DFT results

Calculations on CaCo2O4 (space group Fd-3m) with DFT-LDA yield an energy of formation of -1.88 eV per atom. With GGA-PBEsol, we obtain for anatase-type zirconia (biaxially strained by +2% in the (001) plane) a volume of 14.4 Å³ per atom. As measured, unstrained ZrO2 (P21/c) has a volume of 11.72 Å³/atom (diffraction). With MACE-MPA-0 (machine-learned potential), we obtain for ZnNi2O4 (space group Imma) (ε_[100] = -2.25%, uniaxial) (remark: doubtful) an energy relative to the unstrained cell of -0.761 meV/atom and a uniaxial stress, positive in tension of -1.030 GPa. Calculations on AsSb (space group R3m) with GGA-PBE yield a volume of 27.1 Å³ per atom. Measurements on AsSb (R-3m) find a volume of 25.35 Å³/atom (diffraction). Calculations on GeVCSn (space group R3m) (at p = 2 GPa) with rev-vdW-DF2 yield a lattice constant a of 3.110 Å, a lattice constant c of 24.88 Å, a density of 6.078 g/cm³, a mean distance to the nearest neighbour of 2.176 Å, a shortest distance from Sn to its first shell of neighbours of 2.344 Å and a longest distance from Sn to its first shell of neighbours of 2.344 Å. Calculations on V6AlSiC4 (space group P-6m2) with GGA-PBEsol yield an energy of formation of -0.60 eV per atom. With GGA-PBE, we obtain for wurtzite InAs (space group P63mc) (remark: without LO-TO splitting) a top optical phonon of 200 cm⁻¹. Measurements on InAs (P63mc) find a highest zone-centre phonon of 217.2 cm⁻¹ (nanostructure, 78 K, Raman scattering). Calculations on KCrO2 (space group R-3m) with r²SCAN (remark: not the ground state) yield a net moment of 0.75 μB per atom. With GGA-PBEsol, we obtain for HfWCN (space group P3m1) (ε_[0001] = +1%, uniaxial) a mean transverse strain of -0.160 %. With BLYP, we obtain for Ti3WIrCu5 (space group Amm2) a density of states within about 0.2 eV of the Fermi level of 0.869 states/eV per atom. With DFT-LDA, we obtain for SrCaO2 (space group R-3m) a calculated band gap of 3.21 eV. Calculations on ordered CdS0.4Se0.2Te0.4 (space group R3m) (ε_[0001] = -2.25%, uniaxial) with r²SCAN yield a lowest optical phonon at the zone centre (negative if imaginary) of 20.57 cm⁻¹.